First-principles data

## HfTa₃CN₃ in #221
PET-OMAD-S (machine-learned potential) results
bulk modulus: 305 GPa

## 4H-Ge, uniaxial strain ∥ [112̄0]: -0.8%
HSE results
lattice constant a: 4.010 Å
lattice constant c: 13.17 Å
density: 5.286 g/cm³
mean distance to the nearest neighbour: 2.451 Å
shortest distance from Ge to its first shell of neighbours: 2.451 Å
longest distance from Ge to its first shell of neighbours: 2.476 Å
lab value: unstrained Ge (4-layer polytype, P63/mmc): a = 3.99, c = 13.107 Å (powder X-ray diffraction refinement); unstrained Ge (diamond, Fd-3m): density = 5.32 g/cm³ (298 K)

## Sn₂AsI in #166
r²SCAN+rVV10+SOC results
volume: 30 Å³/atom

## Cu₂ZnCl₄ in #111
GFN1-xTB (tight binding) results
mean electron mass: 0.63 m_e

## 3C-SiC in F-43m, +0.75% shear strain between [110] and [001]
PET-MAD-S 1.6 (machine-learned potential) results
energy relative to the unstrained cell: 0.443 meV/atom
shear stress: 1.769 GPa

## BaSrPdGa in #160, at 6 gigapascals
r²SCAN results
remark: without LO-TO splitting
top optical phonon: 162 cm-1

## Nb₂RuCu in #225
r²SCAN+rVV10 results
density of states within about 0.2 eV of the Fermi level: 1.202 states/eV per atom
mean Fermi velocity: 2.711 10⁵ m/s
Drude plasma energy (mean over directions): 4.882 eV
resistivity times mean free path, ρλ (mean over directions): 7.279 10⁻¹⁶ Ω m²

## In₅AlP₆ in #156
PET-OMAD-S (machine-learned potential) results
energy of formation: -0.2 eV/atom

## CsRb₂Ir₃Te₆ in #8
GGA-PBEsol results
remark: doubtful
hole mass (harmonic mean over directions): 1.057 m_e

## SrCaGe in #216
GGA-PBEsol results
remark: without LO-TO splitting
top optical phonon: 157 cm-1

## MgLuAlO4 in Imma
HSE results
density: 5.965 g/cm³
mean distance to the nearest neighbour: 1.984 Å
lattice constant a: 5.973 Å
lattice constant b: 6.292 Å
lattice constant c: 8.601 Å
mean distance from the Lu site to its 6 nearest neighbours: 2.174 Å

## Ga6P2As3Sb in P-4m2, +3% biaxial strain in the (001) plane
r²SCAN results
remark: without LO-TO splitting
top optical phonon: 341 cm-1

## RhPt₃ in #221
SCAN+rVV10 results
volume: 14 Å³/atom

## Ag₂Zr₂Zn in #139
GGA-PBEsol results
energy of formation: -0.1 eV/atom

## CaMnRhAs₂ in #22
GGA-PBEsol results
remark: doubtful: it relaxed to a cell whose proportions differ from the given one's by over 8%
density of states within about 0.4 eV of the Fermi level: 0.610 states/eV per atom
highest zone-centre vibration of the computed cell: 298.3 cm⁻¹

## InAl3As2Sb2 in R3m, -1.5% biaxial strain in the (0001) plane
r²SCAN+SOC results
calculated band gap: 0.7 eV

## SrMgAsBr in #129
optB88-vdW results
calculated smallest direct gap: 1.771 eV

## Sn2GeSi5 in P3m1, -0.8% biaxial strain in the (0001) plane
PET-OMat-S (machine-learned potential) results
volume: 24 Å³/atom

## GaAl₂P₂As in #119, +3% (001) biaxial strain
PET-OMAD-S (machine-learned potential) results
energy relative to the unstrained cell: 12.48 meV/atom
mean in-plane stress, positive in tension: 3.076 GPa

## MgGeP2O8 in C2/m, -1% uniaxial strain along [001]
r²SCAN results
remark: without LO-TO splitting
top optical phonon: 1253 cm-1

## Cs₂MoOF₅ in #107
PET-OMat-S+D3(BJ) (machine-learned potential) results
bulk modulus: 15 GPa

## BaLaCu₂Zn₂ in #164
r²SCAN results
density of states within about 0.2 eV of the Fermi level: 0.645 states/eV per atom
Drude plasma energy (mean over directions): 4.309 eV
Drude plasma energy (in the basal plane): 4.840 eV
Drude plasma energy (along c): 2.977 eV
resistivity times mean free path, ρλ (mean over directions): 15.17 10⁻¹⁶ Ω m²
resistivity times mean free path, ρλ (in the basal plane): 12.40 10⁻¹⁶ Ω m²

## BaSrFe₂N₆ in #225
GGA-PBEsol results
density: 6.204 g/cm³
mean distance to the nearest neighbour: 2.075 Å
lattice constant a: 7.665 Å
mean distance from the N site to its 2 nearest neighbours: 1.916 Å

## Ni3ZnC in Pm-3m, +1.6% biaxial strain in the (001) plane, other dimensions held
HSE results
lowest optical phonon at the zone centre (negative if imaginary): 141.8 cm⁻¹